DFT results

HSE06 predicts that hexagonal TiZnAl (No. 194) (+2% uniaxial deformation along [11̄00]) has an energy relative to the unstrained structure of 3.841 meV atom⁻¹ and a uniaxial stress σ (positive in tension) of 3.917 GPa.

rev-vdW-DF2 gives trigonal hafnium(IV) sulfide (No. 164) (same cell size and shape as HfSe₂) an elastic constant C33 of 7.98 GPa, an elastic constant C44 of 5.00 GPa and a Poisson's ratio (Hill) of 0.121.

SevenNet-l3i5 (machine-learned potential) gives orthorhombic NbNi₃ (No. 59) a K_0 of 199 GPa.

r2SCAN+D3(BJ) predicts that trigonal NbPt₃S₃Se₅ (No. 156) has an elastic constant C33 of 29.78 GPa, an elastic constant C44 of 18.37 GPa and a Poisson's ratio (Hill) of 0.235.

rVV10+U gives fluorite cerium(IV) oxide a volume of 13.9 Å³/atom. Measurements on CeO2 (Fm-3m) find a volume of 13.19 Å³/atom (295 K, diffraction).

SevenNet-0+D3(BJ) (machine-learned potential) predicts that rhombohedral elemental fluorine (No. 166) (under 2 GPa pressure) has a volume of 14.4 Å³/atom.

HSE06 predicts that Cr7Se8 (C2/m) has a calculated E_gap of 0.00 eV.

r²SCAN predicts that monoclinic Ca₂NbN₃ (No. 15) (ε_biax = -1% in the (010) plane) has an a-axis length of 5.853 angstrom, a lattice constant b of 10.71 angstrom, a lattice constant c of 11.91 angstrom, a density ρ of 3.835 g/cm3, an average distance from each atom to its closest neighbor of 2.070 angstrom and a minimum distance from Nb to its nearest neighbors of 1.872 angstrom.

rev-vdW-DF2 gives NbPt4S6Se4 (P3m1) (+2.4% uniaxial strain along [11-20], other dimensions held) a calculated E_gap of 0.00 eV.

PBEsol gives TaNbN2 (P-3m1) a density of electronic states g(E) within roughly 0.4 eV on either side of the Fermi level of 0.278 states/eV per atom.

BEEF-vdW gives InGa3N2As2 (R3m) a formation energy from the elements of 0.09 eV/atom.

HISS predicts that trigonal RuAl₄Ni₅ (No. 156) has a density of electronic states g(E) within roughly 0.2 eV on either side of the Fermi level of 0.291 states/eV per atom, a spin polarization near E_F of -15.11 % and a largest local magnetic moment (spin contribution) of 1.209 μ_B.